In the lab, Mo2B (I4/mcm) shows a formation enthalpy of -25.5 kcal/mol (298 K). Calculations on Mo2B (P63/mmc) with r2SCAN meta-GGA yield an E<sub>f</sub> of 0.2 eV atom⁻¹.
With r2SCAN meta-GGA, we obtain for MgSb<sub>2</sub>Sr<sub>2</sub> (Cmc2<sub>1</sub>) a mean atomic volume of 34 Å^3/atom.
With r2SCAN meta-GGA, we obtain for Al<sub>7</sub>Ni<sub>6</sub>Ru<sub>2</sub>Si<sub>2</sub> (P-31m) a mean atomic volume of 12 Å^3/atom.
Calculations on Sr6Fe4O13 (Cmmm) with r²SCAN+U yield a bulk modulus K of 129 GPa.
Calculations on the (110) surface of Sr4Zr2TiO8Se2 (Pc) with r2SCAN meta-GGA yield a surface energy σ of 0.9 J m⁻².
Calculations on Fe<sub>8</sub>Ge<sub>12</sub>O<sub>48</sub>Sm<sub>9</sub> (P1) with r²SCAN+U yield an E<sub>f</sub> of -2.5 eV atom⁻¹.
With HSE06 hybrid DFT, we obtain for CsSb4O6Cl (P6/mmm) a calculated lowest direct bandgap of 4.17 eV and a calculated E<sub>gap</sub> with SO coupling of 4.05 eV.
With HSE06 hybrid DFT, we obtain for GaMg<sub>2</sub>O<sub>6</sub>Sb (R3) a calculated band-gap energy of 5.1 eV.
With r2SCAN meta-GGA, we obtain for Cu<sub>2</sub>Se<sub>3</sub>Zr (C2/m) a bulk modulus K of 52 GPa.
Calculations on Cl<sub>5</sub>Cu<sub>2</sub>Li<sub>2</sub>NaSi<sub>4</sub>Sr<sub>8</sub> (P2/m) with r²SCAN+rVV10 yield a mass density of 3.32 g/cm^3, a decomposition energy (negative if stable) of 25 meV per atom, a cohesion energy of 3.71 eV atom⁻¹ and an electronic density of states at the Fermi level N(E<sub>F</sub>) of 0.05 per eV per atom.
Calculations on Ba<sub>5</sub>MgMo<sub>2</sub>O<sub>15</sub>Sc<sub>2</sub> (Immm) with HSE06 hybrid DFT yield an E<sub>f</sub> of -2.9 eV atom⁻¹.
Calculations on CuGaSe<sub>2</sub>SiTe<sub>2</sub> (C2) with HSE06 hybrid DFT yield a calculated band-gap energy of 1.9 eV.
With r²SCAN+rVV10, we obtain for the (0 0 1) face of BrCd<sub>2</sub>Cl<sub>5</sub>Rb<sub>2</sub> (Pmc2<sub>1</sub>) a surface energy σ of 0.3 J m⁻².
As measured, Hf3N4 (I-43d) has a volume of 10.75 Å³/atom (diffraction). Calculations on Hf3N4 (Pbam) with r2SCAN meta-GGA yield a mean atomic volume of 12 Å^3/atom.
Calculations on Ge<sub>4</sub>Hf<sub>3</sub>Sc<sub>2</sub> (Pnma) with r2SCAN meta-GGA yield a mean atomic volume of 19 Å^3/atom.
With HSE06+TS (on r²SCAN+rVV10's structures), we obtain for Al<sub>4</sub>Cr<sub>5</sub>Se<sub>12</sub> (P2/m) (scheme: MBD-FI, parts: layers) an exfoliation energy per unit area (HSE06+TS-vdW) of 21.4 meV/Å^2.